DFT results

* Hf3Se2 (space group I4/mmm): r2SCAN+rVV10 V/N 21.1 Å³/atom
* TiRbBr₃ (space group P1̄, triclinic): r2SCAN+U+rVV10 V/N 30.8 Å³/atom
* CuSb₂Xe₄F₂₀ (space group I4̄, tetragonal): r2SCAN+rVV10 V/N 17.6 Å³/atom
* GaMgAgTe₃ (space group Cm, monoclinic): r2SCAN+rVV10 V/N 31.3 Å³/atom
* MgNiSi2O6 (space group C2/c): r2SCAN+U V/N 10.0 Å³/atom
* GaMnCe₃S₇ (space group P6₃, hexagonal): r2SCAN V/N 22.5 Å³/atom
* VNbSr₂O₆ (space group I4/m, tetragonal): r2SCAN+U V/N 12.4 Å³/atom
* TiOCl (space group Pmmn, orthorhombic): r2SCAN+U+rVV10 V/N 17.1 Å³/atom [measured: volume = 17.14 Å³/atom (diffraction)]
* Pd₄SrF₁₂ (space group Im3̄, cubic): r2SCAN V/N 15.5 Å³/atom
* SnPtSe₄ (space group C2/m, monoclinic): r2SCAN+rVV10 V/N 23.8 Å³/atom
* Ga₂CaAs₂O₇ (space group R32, rhombohedral): r2SCAN V/N 15.2 Å³/atom
* ZnInGaTe4 (space group I-4): r2SCAN+rVV10 V/N 31.6 Å³/atom